formula  symmetry  functional  remark  formation energy from the elements [eV/atom]  experiment
CdZn2Al2O6  R3m  SevenNet-0 (machine-learned potential)  -  -1.99  -
ZrTaSi2  Pmm2  DFT-PBEsol  doubtful: it includes the strain energy of another functional's geometry  -0.43  -
TaNaO3  #161  LAK  -  -3.01  TaNaO3 (orthorhombic perovskite, Pnma): formation enthalpy -1378 kJ/mol (powder, 298 K, oxide melt solution calorimetry with thermochemical cycle)
In2AgLiS4  #82  r²SCAN+D3(BJ)  -  -0.91  -
GaIn2BiO6  #146  DFT (LDA)  -  -1.87  -
VWGeSi3  #8  DFT-PBEsol  -  -0.39  -
ZrYNO2  #51  MACE-MPA-0 (machine-learned potential)  -  -2.50  -
HfZr3Si4  Pmmm  DFT-PBE  -  -0.55  -
Zr3PbBa2O9  #123  DFT-PBE  doubtful  -3.01  -
NiPtFe2  #25  PET-OMat-S (machine-learned potential)  -  -0.11  -
NbRuCa2O6  #87  MACE-MPA-0 (machine-learned potential)  -  -2.50  -
SnFe3  #225  WC  doubtful: it includes the strain energy of another functional's geometry  0.05  -